DFT results

crystal; symmetry; system; functional; result; lab value
NbMoInC; No. 164; -; r²SCAN; calculated band-gap energy 0.00 eV; -
BaYMn2O6; No. 123; -; GGA-PBEsol; volume 11.2 A^3/atom; BaYMn2O6 (P2): volume 11.58 Å³/atom (diffraction)
ordered Be2ZnSe2.5Te0.5; No. 156; biaxial ε∥ = -0.5%, (0001) plane; GW (G₀W₀@HSE06); calculated minimum direct band gap 3.456 eV; -
RbIrSbO6; No. 149; in the unit cell of RbIrAsO6; r²SCAN; average DOS within approximately ±0.2 eV of the Fermi level 0.922 states/eV per atom; -
CrAl; No. 141; -; r²SCAN; "average DOS within approximately ±0.2 eV of the Fermi level 0.444 states/eV per atom; spin polarization ratio near the Fermi energy -33.89 %; maximum local spin moment 3.381 μ_B"; -
Cr3WTi2C6; No. 12; ε = -4.5% along [010], all other strain components zero; GGA-PBEsol; net magnetization 0.00 μB per atom; -
Ag2CoI4; No. 111; moments aligned ↑↑↓; rVV10; "maximum local spin moment 2.277 μ_B; energy relative to the state initialized with parallel spins -7.507 meV per Co atom"; -
Zr3S2Se2Te2; No. 156; -; r²SCAN+D3(BJ); formation energy per atom -1.49 eV per atom; -